Task: estimate the WC result for La substituting for Ca (8-fold site) in Ca3C3Cl2 (Cmcm) (1 in 12).
Answer: theoretical widest gap near the Fermi level 1.009 eV and theoretical gap between filled and empty levels 0.000 eV

Task: estimate the DFT-PBEsol result for neutral V_Cs (8-fold site) in tetragonal Cs3NbO8 (I-42m, no. 121) (cell size N_atoms = 24).
Answer: theoretical widest gap near the Fermi level 2.651 eV and theoretical gap between filled and empty levels 0.000 eV

Q: What does PBE0+SOC give for neutral V_S in orthorhombic LiSSeTl (I212121, no. 24) (cell size N_atoms = 32)?
A: The theoretical widest gap near the Fermi level is 2.233 eV and the theoretical gap between filled and empty levels is 2.233 eV.

Task: estimate the DFT-HSE06 result for Sb_Si (6-fold site) in hexagonal BaO9Si4 (P-6c2, no. 188) (1/8 substitution).
Answer: theoretical widest gap near the Fermi level 3.054 eV, theoretical gap between filled and empty levels 1.231 eV, net spin moment of the cell 1 μB and largest spin moment on one atom 0.410 μB

Q: What does rVV10 give for neutral V_Nb in triclinic F2NbS2 (P-1, no. 2) (cell size N_atoms = 30)?
A: The theoretical widest gap near the Fermi level is 0.603 eV and the theoretical gap between filled and empty levels is 0.144 eV.

Q: What does DFT-HSE06 give for Sc_Ga in zinc-blende GaP (F-43m, no. 216) (1/16 substitution)?
A: The theoretical widest gap near the Fermi level is 2.268 eV and the theoretical gap between filled and empty levels is 2.268 eV.
Experimentally, GaP (F-43m) has a band gap of 2.3 eV (p-type).

Q: What does DFT (LDA) give for Zn_Pt (7-fold site) in triclinic Nb4Pt5Sn5 (P1, no. 1) (1/10 substitution) (remark: doubtful: the moment doesn't fit the electron count, so bands are partly filled on this k-mesh)?
A: The theoretical widest gap near the Fermi level is 0.666 eV and the theoretical gap between filled and empty levels is 0.000 eV.

Q: What does DFT-PBEsol give for neutral H_i in tetragonal MgO3Zn2 (I-4m2, no. 119) (cell size N_atoms = 30)?
A: The theoretical widest gap near the Fermi level is 1.271 eV and the theoretical gap between filled and empty levels is 0.000 eV.
Measurements on MgO3Zn2 (alloy, P63mc) find a band gap of 3.99 eV (film, optical transmission).

Q: What does DFT-HSE06 give for neutral V_Se in tetragonal Cd4SSeTe2 (P-4m2, no. 115) (cell size N_atoms = 32)?
A: The theoretical widest gap near the Fermi level is 1.580 eV and the theoretical gap between filled and empty levels is 1.580 eV.

Q: What does r2SCAN+D3(BJ)-ATM give for Ta_Zn in O3SiZn ilmenite (1/8 substitution)?
A: The theoretical widest gap near the Fermi level is 3.497 eV and the theoretical gap between filled and empty levels is 0.446 eV.

Task: estimate the B3LYP result for Cd2SnSiAs4 (I-4).
Answer: theoretical widest gap near the Fermi level 0.983 eV and theoretical gap between filled and empty levels 0.983 eV

Q: What does SCAN+rVV10 give for Br_Te (site 2 of 4) in trigonal Mo2Se2Te4Ti (P3m1, no. 156) (1/16 substitution)?
A: The theoretical widest gap near the Fermi level is 0.387 eV and the theoretical gap between filled and empty levels is 0.000 eV.